{"compound": "manganese titanium sulfide Mn2TiS4", "space_group": "Cm, no. 8", "system": "+1.6% (001) biaxial strain", "method": "PET-OMat-S (machine-learned potential)", "E(ε) − E(0) [meV/atom]": 1.962, "mean biaxial stress (tension positive) [GPa]": 1.200}
{"compound": "alpha-As2Te3", "space_group": "C2/m", "experiment": "volume = 28.47 Å³/atom (diffraction)", "method": "PET-MAD-S 1.6+D3(BJ) (machine-learned potential)", "volume per atom [Å³ per atom]": 29.3}
{"compound": "Ta3Ti3In2 intermetallic", "space_group": "I4mm, no. 107", "method": "HSE", "volume per atom [Å³ per atom]": 18.4}
{"compound": "Co2PdCu2 intermetallic", "space_group": "C2/m, no. 12", "system": "parallel spins", "method": "r²SCAN", "magnetic moment [μ_B/atom]": 0.76}